Computed values

According to r2SCAN meta-GGA, Au3PdN (Pm-3m, no. 221) has an average volume per atom of 15.7 A^3/atom.
According to MS1, HfMgN2 (R-3m, no. 166) has an average volume per atom of 11.1 A^3/atom.
According to WC, TlZnCsH4 (I4mm, no. 107) has an average volume per atom of 16.2 A^3/atom.
According to vdW-DF, B2ClBr5 (Pm, no. 6) (at 8 GPa) has an average volume per atom of 22.8 A^3/atom.
Experiment gives YNiSb (F-43m) a volume of 20.96 Å³/atom (diffraction). According to DFT-LDA, YNiSb (F-43m) has an average volume per atom of 19.8 A^3/atom.
According to DFT-LDA, SbGa3Se4Te2 (Cm, no. 8) has an average volume per atom of 27.5 A^3/atom.
According to BEEF-vdW, AlInCl6 (C2, no. 5) has an average volume per atom of 26.5 A^3/atom.
According to r2SCAN meta-GGA, AlPt2Sr2 (Immm, no. 71) has an average volume per atom of 23.9 A^3/atom.
According to PBEsol+D3(BJ), MgLiCuSnSe4 (I-4) has an average volume per atom of 23.4 A^3/atom.
According to r2SCAN+SOC, BiSr4TeSBr (I-4m2, no. 119) has an average volume per atom of 34.8 A^3/atom.
At the AM05 level, TiCrNiAl (F-43m) (+1.2% uniaxial strain along [001]) shows an average volume per atom of 12.8 A^3/atom.
According to PET-MAD-S 1.6 (machine-learned potential), Na2SCl4IBr (I4, no. 79) has an average volume per atom of 28.7 A^3/atom.
According to PET-OMat-S (machine-learned potential), Ir2FeTa (I-4m2, no. 119) (remark: not the ground state) has an average volume per atom of 14.5 A^3/atom.
According to GGA-PBEsol, Ca4Ir2PdPtZn2 (Cm) has an average volume per atom of 20.1 A^3/atom.
At the DFT-LDA level, Ga3NP2 (Imm2, no. 44) shows an average volume per atom of 16.8 A^3/atom.
At the SCAN level, GaCo2Ge2 (P-3m1, no. 164) shows an average volume per atom of 13.3 A^3/atom.
At the r2SCAN meta-GGA level, K2Ag2ZrSe4 (C2/m) shows an average volume per atom of 25.6 A^3/atom.
In the lab, Ag (P63/mmc) shows a volume of 17.81 Å³/atom (diffraction). According to EAM (force field), 2H-elemental silver has an average volume per atom of 17.1 A^3/atom.
According to r2SCAN+SOC, BiSnHgSb (I212121, no. 24) has an average volume per atom of 36.7 A^3/atom.
According to r2SCAN meta-GGA, InBNP (R3m, no. 160) (at 10 GPa) has an average volume per atom of 13.1 A^3/atom.
According to GGA-PBEsol, Au2BaSiSe4 (I222, no. 23) has an average volume per atom of 26.3 A^3/atom.
At the HSE06 hybrid DFT level, Al2B3As3Sb2 (Imm2) shows an average volume per atom of 19.0 A^3/atom.
In experiments on unstrained AgGaO2 (Pna21), the volume is 13.59 Å³/atom (293 K, diffraction). At the PET-OMAD-S+D3(BJ) (machine-learned potential) level, alpha-AgGaO2 (R-3m) (+3% uniaxial strain along [1-100]) shows an average volume per atom of 11.9 A^3/atom.
At the r2SCAN+SOC level, Pb2Mg2Se3Te (Cm, no. 8) shows an average volume per atom of 27.0 A^3/atom.
At the r2SCAN meta-GGA level, ZnMg5S2Te4 (P3m1, no. 156) (-1.2% biaxial strain in the (0001) plane) shows an average volume per atom of 28.6 A^3/atom.
At the r2SCAN meta-GGA level, Al3In2As5 (Imm2, no. 44) shows an average volume per atom of 24.9 A^3/atom.
According to HSE12, GaAlZn2Ca (F222, no. 22) has an average volume per atom of 19.3 A^3/atom.
According to r2SCAN meta-GGA, BaCaSe2 (R-3m) has an average volume per atom of 31.2 A^3/atom.
According to SevenNet-0 (machine-learned potential), TiZrHf2O8 (Cmm2, no. 35) has an average volume per atom of 12.4 A^3/atom.
According to SevenNet-0 (machine-learned potential), PdCu2V (I4/mmm, no. 139) has an average volume per atom of 12.9 A^3/atom.
According to MACE-MPA-0 (machine-learned potential), ZnRu3 (P4/mmm, no. 123) has an average volume per atom of 13.9 A^3/atom.
According to r2SCAN+D3(BJ), GeSiC2 (P-6m2, no. 187) has an average volume per atom of 15.0 A^3/atom.